ZnGa2Po4 (Ama2) by SOGGA (remark: doubtful: it includes the strain energy of another functional's geometry) -> E − E(I-4 ordering) 11.82 meV/atom
IrCuN4 (Cmmm) by N12 -> formation energy from the elements 1.64 eV per atom
HfTaGe (P4/nmm), P = 5 GPa by r2SCAN -> V/N 17.7 Å³ per atom
Ag2SnSbTe4 (P2/m) by rMS-RPBEl (remark: doubtful: it includes the strain energy of another functional's geometry) -> formation energy from the elements -0.13 eV per atom
Hf3NbC2N2 (R3m), on the lattice of Ti3NbC2N2 by r2SCAN -> average distance from each atom to its closest neighbor 2.146 Å, ⟨d⟩ from the Hf site to its 6 NNs 2.169 Å
Al2GeTe (I-42d), P = 4 GPa by HSE06 -> V/N 25.1 Å³ per atom
LaAgSb (P6_3/mmc), constrained to the LaCuSb lattice by BEEF-vdW -> electronic density of states near the Fermi level (within about 0.4 eV) 0.250 states/eV per atom
HfTiO4 (P-42_1m), ε_biax = +0.5% in the (001) plane by PBEsol -> directionally averaged hole effective mass (harmonic mean) 2.501 m_e, strain energy 0.536 meV/atom, average in-plane stress (tensile positive) 1.828 GPa
CuAgIrBr6 (R3), ε_biax = -1.2% in the (0001) plane by rVV10 (remark: doubtful: the smearing may have much effect on the result) -> magnetic moment 0.10 μB/atom
Ge7S2SeTe4 (R3m), under biaxial strain of +1.6% in the (0001) plane, other dimensions fixed by SevenNet-l3i5 (machine-learned potential) -> strain energy 4.026 meV/atom, average in-plane stress (tensile positive) 1.513 GPa
C6H14S5 (C2), at 3 GPa by HSE06+D3 -> electron effective mass m* 1.01 m_e
LuBi3Mo4N12 (C2) by HSE06 -> density 7.207 g/cm3, average distance from each atom to its closest neighbor 1.909 Å, a-axis length 10.85 Å, lattice parameter b 9.816 Å, unit-cell edge length c 6.160 Å, β (conventional cell) 108.1 degrees
AlGa3S4Br4 (Cm), on the lattice of AlGa3S4I4 by GW (G₀W₀@r²SCAN) -> calculated band-gap energy 4.74 eV
CrPt9Cu2 (P4/mmm) by MACE-MPA-0 (machine-learned potential) -> formation energy from the elements -0.16 eV per atom
RbLi2BiCl6 (R-3) by SevenNet-l3i5 (machine-learned potential) -> bulk modulus K 14 GPa
Na2MgH4 (I4/mmm) by AM05 -> bulk modulus K 30 GPa
CBrN (Imm2) by r²SCAN+D3(BJ) -> calculated direct gap Eg,dir 5.562 eV
Mg3Zn5S6Te2 (P3m1) by PET-OMAD-S (machine-learned potential) -> formation energy from the elements -0.89 eV per atom
BaCuNiF6 (C2) by HSE06 -> maximum local spin moment 1.785 μ_B
rock-salt GaTe (Fm-3m), +1.5% [001] uniaxial strain by LDA -> calculated band-gap energy 0.00 eV [measured: unstrained GaTe (C2/m): band gap 1.69 eV]
GdAu2Mg (Fm-3m) by PBEsol -> θD from the mean sound velocity 144.7 K
Cs2SnF6 (Fm-3m) by PBEsol -> bulk modulus K 14 GPa
Ti3S5 (C2/c) by MVS (remark: doubtful: the average over energy may be far from the value at the Fermi level itself, and can even change the other way) -> electronic density of states near the Fermi level (within about 0.4 eV) 0.650 states/eV per atom
Hf3Pt (Cmcm) by PET-OMat-S (machine-learned potential) (remark: without LO-TO splitting) -> ω_max(Γ) 157 cm-1
BaSr2CaMg4Co4Ge8 (I4/mmm) by PBEsol -> minimum optical phonon frequency ω_min at the Γ point (imaginary modes negative) -89.62 cm-1
CaRu2BPb2 (P4/mmm) by PET-OMAD-S (machine-learned potential) -> formation energy from the elements -0.07 eV per atom
CsVN2 (Fd-3m), +0.5% [110] uniaxial strain by PET-OMat-S+D3(BJ) (machine-learned potential) -> strain energy 0.175 meV/atom, uniaxial stress (tension positive) 0.613 GPa
1T-PtS2 by r²SCAN+D3(BJ) -> C33 25.52 GPa, C44 26.79 GPa, Voigt-Reuss-Hill Poisson ratio ν_VRH 0.211
H4MnO2Cl2 (C2/m) by r2SCAN (remark: not the ground state) -> shortest H–X distance (X in the first shell) 0.976 Å, maximum distance from H to its first-shell neighbors 0.976 Å
ZnInGaSe2Te2 (C2) by PET-OMat-S (machine-learned potential) (remark: without LO-TO splitting) -> ω_max(Γ) 222 cm-1
Pd2TeSe3 (Pc), ε_biax = -0.75% in the (010) plane by EV93 -> electronic density of states near the Fermi level (within about 0.4 eV) 0.585 states/eV per atom
KBa2O6I (R-3), +0.8% [11-20] uniaxial strain by HLE16 -> electron effective mass m* 1.18 m_e